Experimentally, Zr5Pb3 (P63/mcm) has a volume of 23.04 Å³/atom (diffraction). DFT (PBE) gives Zr5Pb3 (space group P63/mcm) a volume of 23.9 Å³/atom.

RPBE predicts that cubic spinel Ge3N4 has a volume of 10.5 Å³/atom.

DFT-LDA gives LuNiSi3 (space group Cmmm, No. 65) a volume of 15.0 Å³/atom.

In experiments on Bi4O3(BO3)2 (P21/c), the volume is 13.55 Å³/atom (diffraction). DFT (r2SCAN) gives Bi4O3(BO3)2 (space group P2_1/c, No. 14) a volume of 13.7 Å³/atom.

Experiment gives Ag5SbS4 (Cmc21) a volume of 20.87 Å³/atom (diffraction). DFT (PBEsol) predicts that stephanite (Ag5SbS4) has a volume of 20.0 Å³/atom.

Experimentally, CaC2 (P-1) has a volume of 16.32 Å³/atom (diffraction). DFT-LDA gives CaC2 (space group I4/mmm, No. 139) a volume of 14.8 Å³/atom.

r2SCAN+rVV10 gives L21 Co2FeGe a volume of 11.5 Å³/atom.

rVV10 predicts that hexagonal ErSi2 has a volume of 19.0 Å³/atom.